Computed values

Formula, Symmetry, Case, experimental value, Theory, Result
Ti6IrBi intermetallic, Pm-3, at 1.5 GPa, -, PET-OMat-S (machine-learned potential), volume 16.9 Å³/atom
La2Si2O7, C2/m, -, La2Si2O7 (P-1): volume = 13.17 Å³/atom (diffraction), HSE06, volume 14.7 Å³/atom
Rh3AgCu2Al2 intermetallic, Pmmm, -, -, HSE06, elastic Debye temperature 410.9 K
Ag2CdSiS2Se2, C2, +0.8% uniaxial strain along [010], -, HSE06, lattice constant a 13.08 Å; lattice constant b 5.736 Å; lattice constant c 5.674 Å; density 4.979 g/cm³; mean distance to the nearest neighbour 2.335 Å; shortest distance from Cd to its first shell of neighbours 2.596 Å